Calculated properties

HfZrVSe6 in R3 by r²SCAN+D3(BJ) (remark: doubtful: the cells may be in different spin or electronic states, so their differences needn't come from the stated change) → E_f -1.3 eV/atom
Co3Fe5 in Im-3m by HSE06 (remark: doubtful: it includes the strain energy of another functional's geometry) → E_f -0.3 eV/atom
1T-hafnium disulfide, two-dimensional (2D) nanosheet, 1 ML by LDA (remark: doubtful: it includes the strain energy of another functional's geometry) → E_f -1.7 eV/atom
Ir5VNb4 in P4/mmm by rev-vdW-DF2 (remark: doubtful: it includes the strain energy of another functional's geometry) → E_f -0.5 eV/atom
AlCu2Ag in Pmmn by vdW-DF-C09 → E_f -0.1 eV/atom
CoFe6 in R-3m by PBEsol → E_f 0.0 eV/atom
Cu2TeCl6 in R-3 by r²SCAN+D3(BJ) → E_f -0.7 eV/atom
aluminum selenide (Al2Se3) in Cmc2_1 by HSE06+D3(BJ) → E_f -1.0 eV/atom; vs experimental value: Al2Se3 (phase not stated): formation enthalpy -135 kcal/mol (298 K)
Be4Sn4P4BiSb3 in P1 by r2SCAN → E_f -0.1 eV/atom
La4Pt6ZnHgSn8 in I-42m by r2SCAN → E_f -0.9 eV/atom
Al4NiRh2Ir in R-3m by PBEsol → E_f -0.9 eV/atom
NaMg2AlS4 in I-42m by vdW-DF2 → E_f -1.6 eV/atom
La2Ni3Si2 in C2/m by r2SCAN → E_f -0.6 eV/atom
Sr2AsCl in R-3m by HSE06 (remark: doubtful: it includes the strain energy of another functional's geometry) → E_f -1.8 eV/atom
CaCoMnGe2 in I-4m2 by LDA (remark: doubtful: it includes the strain energy of another functional's geometry) → E_f -0.4 eV/atom
Hg4Cd2Mg2Te3Se5 in I4mm by r2SCAN → E_f -0.4 eV/atom
AlIn2TeSe2 in Cm by r²SCAN+D3(BJ) → E_f -0.6 eV/atom
cesium bromide (CsBr) in P6_3/mmc by PET-OMAD-S+D3(BJ) (machine-learned potential) → E_f -2.0 eV/atom; vs experimental value: CsBr (Pm-3m): formation enthalpy -405.8 kJ/mol (298.15 K, evaluated thermochemical data)
PdNb2Te4Se2 in Cm by r2SCAN (remark: doubtful: it includes the strain energy of another functional's geometry) → E_f -0.6 eV/atom
Cd6S5O in R3 by HSE06 → E_f -0.8 eV/atom
SnRh2Ti in I4/mmm by r²SCAN+SOC (remark: doubtful: it includes the strain energy of another functional's geometry) → E_f -0.8 eV/atom
Ta2HfGe2 in P4/mbm by PBEsol → E_f -0.5 eV/atom
CrB-type YGe in Cmcm by PBEsol → E_f -1.0 eV/atom
GaZnCuIr in I-4m2 by HSE06 (remark: doubtful: it includes the strain energy of another functional's geometry) → E_f -0.3 eV/atom